## LiPtH2 [R-3m, No. 166]
r²SCAN, harmonic results
lowest zone-centre optical mode frequency calculated with r2SCAN (negative if imaginary): 290 cm-1
highest optical phonon frequency at the Gamma point calculated with r2SCAN without LO/TO splitting: 2237 cm-1
r2SCAN frequency of the softest cell-doubling mode (imaginary shown as negative): 63 cm-1
frequency of the most unstable phonon mode from r2SCAN (negative, or 0 if all modes are stable): 0 cm-1
highest r2SCAN phonon frequency: 2238 cm-1
average phonon frequency (r2SCAN): 762 cm-1

## NaAlSe2 [I-42d]
r²SCAN, harmonic results
lowest zone-centre optical mode frequency calculated with r2SCAN (negative if imaginary): 63 cm-1
highest optical phonon frequency at the Gamma point calculated with r2SCAN without LO/TO splitting: 381 cm-1
r2SCAN frequency of the softest cell-doubling mode (imaginary shown as negative): 12 cm-1
highest r2SCAN phonon frequency: 415 cm-1

## HfIrGe [Pnma, No. 62], element: Ge
r²SCAN, harmonic results
lowest zone-centre optical mode frequency calculated with r2SCAN (negative if imaginary): 65 cm-1
highest optical phonon frequency at the Gamma point calculated with r2SCAN without LO/TO splitting: 267 cm-1
r2SCAN frequency of the softest cell-doubling mode (imaginary shown as negative): 50 cm-1
frequency of the most unstable phonon mode from r2SCAN (negative, or 0 if all modes are stable): 0 cm-1
highest r2SCAN phonon frequency: 270 cm-1
average phonon frequency (r2SCAN): 147 cm-1

## CsCaAuHg3 [P3m1, No. 156]
r²SCAN, harmonic results
lowest zone-centre optical mode frequency calculated with r2SCAN (negative if imaginary): 36 cm-1
highest optical phonon frequency at the Gamma point calculated with r2SCAN without LO/TO splitting: 137 cm-1
r2SCAN frequency of the softest cell-doubling mode (imaginary shown as negative): 13 cm-1
frequency of the most unstable phonon mode from r2SCAN (negative, or 0 if all modes are stable): 0 cm-1
highest r2SCAN phonon frequency: 150 cm-1
average phonon frequency (r2SCAN): 69 cm-1

## AcPd3 [Pm-3m, No. 221]
r²SCAN, harmonic results
lowest zone-centre optical mode frequency calculated with r2SCAN (negative if imaginary): 75 cm-1
highest optical phonon frequency at the Gamma point calculated with r2SCAN without LO/TO splitting: 137 cm-1
r2SCAN frequency of the softest cell-doubling mode (imaginary shown as negative): 54 cm-1
frequency of the most unstable phonon mode from r2SCAN (negative, or 0 if all modes are stable): 0 cm-1
highest r2SCAN phonon frequency: 145 cm-1
average phonon frequency (r2SCAN): 96 cm-1

## Cs2SnI6 double perovskite, element: Cs
r²SCAN+rVV10, harmonic results
lowest zone-centre optical mode frequency calculated with r2SCAN (negative if imaginary): 14 cm-1
highest optical phonon frequency at the Gamma point calculated with r2SCAN without LO/TO splitting: 162 cm-1
r2SCAN frequency of the softest cell-doubling mode (imaginary shown as negative): 17 cm-1
frequency of the most unstable phonon mode from r2SCAN (negative, or 0 if all modes are stable): 0 cm-1
highest r2SCAN phonon frequency: 178 cm-1
average phonon frequency (r2SCAN): 69 cm-1

## NaSrBrCl2 [P63mc]
r²SCAN, harmonic results
lowest zone-centre optical mode frequency calculated with r2SCAN (negative if imaginary): 32 cm-1
highest optical phonon frequency at the Gamma point calculated with r2SCAN without LO/TO splitting: 247 cm-1
r2SCAN frequency of the softest cell-doubling mode (imaginary shown as negative): 20 cm-1
highest r2SCAN phonon frequency: 248 cm-1

## SrIrH7 [P212121, No. 19]
r²SCAN+rVV10, harmonic results
lowest zone-centre optical mode frequency calculated with r2SCAN (negative if imaginary): 10 cm-1
highest optical phonon frequency at the Gamma point calculated with r2SCAN without LO/TO splitting: 2236 cm-1
r2SCAN frequency of the softest cell-doubling mode (imaginary shown as negative): 36 cm-1
frequency of the most unstable phonon mode from r2SCAN (negative, or 0 if all modes are stable): 0 cm-1
highest r2SCAN phonon frequency: 2236 cm-1
average phonon frequency (r2SCAN): 919 cm-1

## LuIr2BeB [I4mm, No. 107], element: Ir
r²SCAN, harmonic results
lowest zone-centre optical mode frequency calculated with r2SCAN (negative if imaginary): 100 cm-1
highest optical phonon frequency at the Gamma point calculated with r2SCAN without LO/TO splitting: 553 cm-1
r2SCAN frequency of the softest cell-doubling mode (imaginary shown as negative): 60 cm-1
frequency of the most unstable phonon mode from r2SCAN (negative, or 0 if all modes are stable): 0 cm-1
highest r2SCAN phonon frequency: 583 cm-1
average phonon frequency (r2SCAN): 273 cm-1

## BaAc2PdO5 [P4/mbm], element: Ba
r²SCAN, harmonic results
lowest zone-centre optical mode frequency calculated with r2SCAN (negative if imaginary): 57 cm-1
highest optical phonon frequency at the Gamma point calculated with r2SCAN without LO/TO splitting: 641 cm-1
r2SCAN frequency of the softest cell-doubling mode (imaginary shown as negative): 24 cm-1
frequency of the most unstable phonon mode from r2SCAN (negative, or 0 if all modes are stable): 0 cm-1
highest r2SCAN phonon frequency: 642 cm-1
average phonon frequency (r2SCAN): 243 cm-1

## Rh8Cu3AlSn4 [Pm-3m], element: Sn
r²SCAN, harmonic results
lowest zone-centre optical mode frequency calculated with r2SCAN (negative if imaginary): 82 cm-1
highest optical phonon frequency at the Gamma point calculated with r2SCAN without LO/TO splitting: 283 cm-1
r2SCAN frequency of the softest cell-doubling mode (imaginary shown as negative): 55 cm-1
frequency of the most unstable phonon mode from r2SCAN (negative, or 0 if all modes are stable): 0 cm-1
highest r2SCAN phonon frequency: 283 cm-1
average phonon frequency (r2SCAN): 161 cm-1

## HoLuO3 [Pnma, No. 62], element: O
r²SCAN, harmonic results
lowest zone-centre optical mode frequency calculated with r2SCAN (negative if imaginary): -62 cm-1
highest optical phonon frequency at the Gamma point calculated with r2SCAN without LO/TO splitting: 664 cm-1
r2SCAN frequency of the softest cell-doubling mode (imaginary shown as negative): -58 cm-1
frequency of the most unstable phonon mode from r2SCAN (negative, or 0 if all modes are stable): -62 cm-1
highest r2SCAN phonon frequency: 664 cm-1

## cubic perovskite CsSnBr3, element: Cs
r²SCAN+rVV10, harmonic results
lowest zone-centre optical mode frequency calculated with r2SCAN (negative if imaginary): 28 cm-1
highest optical phonon frequency at the Gamma point calculated with r2SCAN without LO/TO splitting: 58 cm-1
r2SCAN frequency of the softest cell-doubling mode (imaginary shown as negative): -23 cm-1
frequency of the most unstable phonon mode from r2SCAN (negative, or 0 if all modes are stable): -23 cm-1
highest r2SCAN phonon frequency: 175 cm-1
octahedral rotation mode frequency (r2SCAN, negative means imaginary): -23 cm-1

## BaSn5 [P6/mmm, No. 191]
r²SCAN, harmonic results
lowest zone-centre optical mode frequency calculated with r2SCAN (negative if imaginary): 31 cm-1
highest optical phonon frequency at the Gamma point calculated with r2SCAN without LO/TO splitting: 137 cm-1
r2SCAN frequency of the softest cell-doubling mode (imaginary shown as negative): 10 cm-1
frequency of the most unstable phonon mode from r2SCAN (negative, or 0 if all modes are stable): 0 cm-1
highest r2SCAN phonon frequency: 141 cm-1
average phonon frequency (r2SCAN): 76 cm-1

## HoHg [Pm-3m]
r²SCAN, harmonic results
lowest zone-centre optical mode frequency calculated with r2SCAN (negative if imaginary): 81 cm-1
highest optical phonon frequency at the Gamma point calculated with r2SCAN without LO/TO splitting: 81 cm-1
r2SCAN frequency of the softest cell-doubling mode (imaginary shown as negative): 31 cm-1
frequency of the most unstable phonon mode from r2SCAN (negative, or 0 if all modes are stable): 0 cm-1
highest r2SCAN phonon frequency: 118 cm-1
average phonon frequency (r2SCAN): 69 cm-1

## K3TlF4 [R3m, No. 160]
r²SCAN, harmonic results
lowest zone-centre optical mode frequency calculated with r2SCAN (negative if imaginary): 32 cm-1
highest optical phonon frequency at the Gamma point calculated with r2SCAN without LO/TO splitting: 183 cm-1
r2SCAN frequency of the softest cell-doubling mode (imaginary shown as negative): 23 cm-1
frequency of the most unstable phonon mode from r2SCAN (negative, or 0 if all modes are stable): 0 cm-1
highest r2SCAN phonon frequency: 309 cm-1
average phonon frequency (r2SCAN): 141 cm-1

## TeO2 [P212121]
r²SCAN+rVV10, harmonic results
lowest zone-centre optical mode frequency calculated with r2SCAN (negative if imaginary): 56 cm-1
highest optical phonon frequency at the Gamma point calculated with r2SCAN without LO/TO splitting: 812 cm-1
highest r2SCAN phonon frequency: 818 cm-1
average phonon frequency (r2SCAN): 336 cm-1
r2SCAN ratio of the top to the bottom of the first phonon gap (1 if gapless): 1.15
r2SCAN ZPE: 62.5 meV atom⁻¹
measured: TeO2 (alpha-TeO2 tetragonal, P41212): highest zone-centre phonon = 784 cm⁻¹ (single crystal, polarized Raman)

## GdF3 [Fm-3m]
harmonic phonons (r²SCAN, with PBEsol's Born charges) results
lowest zone-centre optical mode frequency calculated with r2SCAN (negative if imaginary): 37 cm-1
highest optical phonon frequency at the Gamma point calculated with r2SCAN without LO/TO splitting: 390 cm-1
r2SCAN frequency of the softest cell-doubling mode (imaginary shown as negative): -147 cm-1
frequency of the most unstable phonon mode from r2SCAN (negative, or 0 if all modes are stable): -147 cm-1
highest r2SCAN phonon frequency: 481 cm-1

## KCu2F5 [Cmmm, No. 65]
harmonic phonons (r²SCAN, with PBEsol's Born charges) results
lowest zone-centre optical mode frequency calculated with r2SCAN (negative if imaginary): 88 cm-1
highest optical phonon frequency at the Gamma point calculated with r2SCAN without LO/TO splitting: 535 cm-1
r2SCAN frequency of the softest cell-doubling mode (imaginary shown as negative): 41 cm-1
frequency of the most unstable phonon mode from r2SCAN (negative, or 0 if all modes are stable): 0 cm-1
highest r2SCAN phonon frequency: 573 cm-1
average phonon frequency (r2SCAN): 234 cm-1

## willemite-II Si3N4
r²SCAN, harmonic results
lowest zone-centre optical mode frequency calculated with r2SCAN (negative if imaginary): 291 cm-1
highest optical phonon frequency at the Gamma point calculated with r2SCAN without LO/TO splitting: 943 cm-1
r2SCAN frequency of the softest cell-doubling mode (imaginary shown as negative): 185 cm-1
frequency of the most unstable phonon mode from r2SCAN (negative, or 0 if all modes are stable): 0 cm-1
highest r2SCAN phonon frequency: 1102 cm-1
average phonon frequency (r2SCAN): 622 cm-1
measured: Si3N4 (P63/m): highest zone-centre phonon = 1047 cm⁻¹ (Raman)

## ZnAl2GeN4 [I-42m], element: Ge
r²SCAN+rVV10, harmonic results
lowest zone-centre optical mode frequency calculated with r2SCAN (negative if imaginary): 195 cm-1
highest optical phonon frequency at the Gamma point calculated with r2SCAN without LO/TO splitting: 750 cm-1
r2SCAN frequency of the softest cell-doubling mode (imaginary shown as negative): 143 cm-1
frequency of the most unstable phonon mode from r2SCAN (negative, or 0 if all modes are stable): 0 cm-1
highest r2SCAN phonon frequency: 863 cm-1
average phonon frequency (r2SCAN): 477 cm-1

## NaCa3SbO6 [R-3c, No. 167], element: Sb
r²SCAN, harmonic results
lowest zone-centre optical mode frequency calculated with r2SCAN (negative if imaginary): 121 cm-1
highest optical phonon frequency at the Gamma point calculated with r2SCAN without LO/TO splitting: 680 cm-1
r2SCAN frequency of the softest cell-doubling mode (imaginary shown as negative): 79 cm-1
frequency of the most unstable phonon mode from r2SCAN (negative, or 0 if all modes are stable): 0 cm-1
highest r2SCAN phonon frequency: 688 cm-1
average phonon frequency (r2SCAN): 322 cm-1

## GeIrSe [P21/c, No. 14], element: Ge
r²SCAN+rVV10, harmonic results
lowest zone-centre optical mode frequency calculated with r2SCAN (negative if imaginary): 98 cm-1
highest optical phonon frequency at the Gamma point calculated with r2SCAN without LO/TO splitting: 322 cm-1
r2SCAN frequency of the softest cell-doubling mode (imaginary shown as negative): 62 cm-1
frequency of the most unstable phonon mode from r2SCAN (negative, or 0 if all modes are stable): 0 cm-1
highest r2SCAN phonon frequency: 322 cm-1
average phonon frequency (r2SCAN): 189 cm-1

## Tl3(OH)2Cl [C2/m, No. 12]
r²SCAN, harmonic results
lowest zone-centre optical mode frequency calculated with r2SCAN (negative if imaginary): -28 cm-1
highest optical phonon frequency at the Gamma point calculated with r2SCAN without LO/TO splitting: 3666 cm-1
r2SCAN frequency of the softest cell-doubling mode (imaginary shown as negative): -64 cm-1
frequency of the most unstable phonon mode from r2SCAN (negative, or 0 if all modes are stable): -64 cm-1
highest r2SCAN phonon frequency: 3667 cm-1